crystal & space group & case & theory & remark & result & measured \\
\hline
Ruddlesden-Popper Ba$_2$ZrO$_4$ & - & +1.5% shear strain between [001] and [100] & PBEsol & - & computed minimum direct energy gap 3.163 eV & - \\
LiAgIn$_2$Se$_4$ & I-4 & +2% biaxial strain in the (100) plane & HSE06 & - & computed minimum direct energy gap 1.689 eV; harmonic average of the effective mass of holes over crystal directions 0.385 m₀; strain energy per atom 2.855 meV atom⁻¹; half-trace of the in-plane stress tensor (compression negative) 0.828 GPa & - \\
C$_{12}$H$_{16}$CdN$_2$S$_8$ & C2/m & +1.6% biaxial strain in the (010) plane, other dimensions held & DSH & - & computed minimum direct energy gap 3.726 eV & - \\
Rb3ScF6 & Fm-3m & - & DD-PBE0 & - & computed minimum direct energy gap 11.52 eV; median energy of optical transitions 21.52 eV & - \\
Sn$_2$SiSSe$_5$ & P3m1 & - & LDA (VWN) & doubtful: the gap is so narrow that the bands may be crossed or inverted & computed minimum direct energy gap 0.495 eV & - \\
ordered Ga$_{0.75}$Al$_{0.25}$Se$_{0.5}$S$_{0.5}$ & P3m1 & +2.4% uniaxial strain along [1-100] & LDA & - & computed minimum direct energy gap 1.206 eV & - \\
ordered Ga$_{0.875}$Al$_{0.125}$Te$_{0.125}$Se$_{0.875}$ & P3m1 & at 4 GPa & evGW0@PBEsol & - & computed minimum direct energy gap 1.829 eV & - \\
wurtzite ZnSe & - & +1.5% uniaxial strain along [11-20] & r2SCANh & - & computed minimum direct energy gap 2.392 eV & unstrained ZnSe (wurtzite, P63mc): band gap 2.79 eV (300 K, direct) \\
RbYO$_2$ & R-3m & - & LDA & - & computed minimum direct energy gap 3.546 eV & - \\
CsRb2Ag3As2 & R-3m & -3% biaxial strain in the (0001) plane & TASK & - & computed minimum direct energy gap 2.028 eV & - \\
ZnCdTaN3 & Cm, no. 8 & - & HSE06 & - & computed minimum direct energy gap 2.984 eV; median energy of optical transitions 7.132 eV & - \\
Cu3VSSe3 & R3m & - & HSE12s & - & computed minimum direct energy gap 2.211 eV; harmonic average of the effective mass of holes over crystal directions 0.600 m₀; Hill shear modulus 19.12 GPa; E$_{Hill}$ 47.73 GPa; c$_{11}$ 55.57 GPa; c$_{12}$ 17.16 GPa & - \\
CH$_5$NSe$_2$ & Pc & at 4 GPa & rVV10 & - & computed minimum direct energy gap 0.649 eV & - \\
C$_2$H$_9$N$_4$O$_4$P & Cc & - & revPBE0 & - & computed minimum direct energy gap 7.406 eV & - \\
CrGeO$_3$ & Pmma & spins alternating (100) planes & MN12-SX & - & computed minimum direct energy gap 1.195 eV; largest on-site spin moment 3.681 μB & - \\
Ga$_5$N$_2$P$_2$As & Imm2 & +2% uniaxial strain along [010], other dimensions held & PBEsol & - & computed minimum direct energy gap 0.324 eV & - \\
K$_3$TeO$_3$F$_3$ & R3 & +3% biaxial strain in the (0001) plane & HSE06 & - & computed minimum direct energy gap 4.648 eV; strain energy per atom 5.591 meV atom⁻¹; half-trace of the in-plane stress tensor (compression negative) 1.808 GPa & - \\
CaRhO6Br & P312 & - & EV93 & - & computed minimum direct energy gap 0.956 eV & - \\
C$_{12}$H$_8$N$_2$O$_4$ & P-1 & at 4 GPa & r2SCAN+D3(BJ) & - & computed minimum direct energy gap 2.587 eV & - \\
Li2CaGeSe4 & I-42m & - & HSE06 & - & computed minimum direct energy gap 2.155 eV; harmonic average of the effective mass of holes over crystal directions 0.549 m₀ & - \\
Ba2Ag2Bi2Se3S3 & Pm & - & PBEsol & - & computed minimum direct energy gap 0.968 eV & - \\
gamma-GaSe & R3m & at 3 GPa & r2SCAN+rVV10 & - & computed minimum direct energy gap 1.406 eV & GaSe (R3m) at ambient pressure: band gap 2.0 eV \\
ordered As$_2$S$_{1.5}$Te$_{1.5}$ & Cm & on the lattice of Sb4S3Te3 & B3LYP & - & computed minimum direct energy gap 1.194 eV & - \\
CdB$_2$O$_4$ & I4/m & - & HSE06 & - & computed minimum direct energy gap 5.231 eV; harmonic average of the effective mass of holes over crystal directions 1.573 m₀ & - \\
ordered Mg$_{0.5}$Cd$_{0.5}$GeP$_{1.5}$As$_{0.5}$ & P1 & - & r2SCAN & - & computed minimum direct energy gap 1.511 eV & - \\
Ba$_2$LaTaO$_6$ & R-3 & +0.75% uniaxial strain along [1-100] & HSE06 & - & computed minimum direct energy gap 5.204 eV; strain energy per atom -0.478 meV atom⁻¹; axial stress under uniaxial loading (tensile positive) 0.615 GPa & - \\
PtSeO4 & Cmcm & at 5 GPa & evGW@r2SCAN & - & computed minimum direct energy gap 1.851 eV & - \\
GeAs$_4$S$_7$ & P-3m1 & on the lattice of GeSb4S7 & HSE06 & - & computed minimum direct energy gap 1.043 eV & - \\
CH$_4$N$_2$Se & P4/nmm & at 0.5 GPa & evGW0@r2SCAN & - & computed minimum direct energy gap 6.766 eV & - \\
15R-SiC & R3m & +0.75% shear strain between [11-20] and [1-100] & AK13 & - & computed minimum direct energy gap 3.984 eV & unstrained SiC (cubic, F-43m): smallest direct gap 6.0 eV (300 K) \\
orthorhombic HgO & - & -1.6% uniaxial strain along [010] & HSE06+D3(BJ) & - & computed minimum direct energy gap 2.621 eV; median energy of optical transitions 6.840 eV & - \\
ordered Sr$_{0.8}$Ba$_{0.2}$S & I4/m & - & HSE06 & - & computed minimum direct energy gap 3.526 eV & - \\